3R-TaS2, +1% uniaxial strain along [1-100]; rev-vdW-DF2; volume 19 Å³ per atom [experimental value: unstrained TaS2 (Fmm2): volume 35.06 Å³/atom (diffraction)]
ScBiS3 in R3c; r2SCAN+rVV10; mean electron mass 0.75 electron masses
DyFeCu12 intermetallic in Fm-3c; DFT (PBE); energy of formation 0.0 eV per atom
Cu4ZnHgGe2S2Se6 in Cm, -1.5% biaxial strain in the (001) plane; DFT (PBEsol); energy relative to the unstrained cell 3.538 meV/atom; mean in-plane stress, positive in tension -1.718 GPa
CrCoNi2 intermetallic in C222, on the lattice of CrRhNi2; DFT (PBEsol); mean distance to the nearest neighbour 2.519 Å; mean distance from the Co site to its 12 nearest neighbours 2.534 Å
yttrium gallium oxide (Y3GaO6) in Cmc21, +2% biaxial strain in the (001) plane, other dimensions held; DFT (PBEsol); calculated smallest direct gap 3.637 eV [experimental value: unstrained Y3GaO6 (Cmc21): band gap 5.49 eV (powder, UV-visible absorption)]
Ti3AuIn2 intermetallic in P4/mmm, +3% biaxial strain in the (001) plane; rSCAN; calculated band gap 0.0 eV
Cd2LaNi intermetallic in Cmcm, +1.5% uniaxial strain along [010]; DFT (PBEsol); density of states within about 0.2 eV of the Fermi level 0.484 states/eV per atom; energy relative to the unstrained cell 1.281 meV/atom; uniaxial stress, positive in tension 1.417 GPa
antiperovskite Ti3InN; SOGGA; volume 14 Å³ per atom
CaV2O6 in C2/m, -2.4% biaxial strain in the (001) plane; DFT (r2SCAN); volume 14 Å³ per atom
delafossite YCuO2 in R-3m; GW (G0W0@PBE); calculated smallest direct gap 3.852 eV
AgC2N3 in Cmcm, +2% uniaxial strain along [001]; DFT (PBEsol); mean electron mass 0.39 electron masses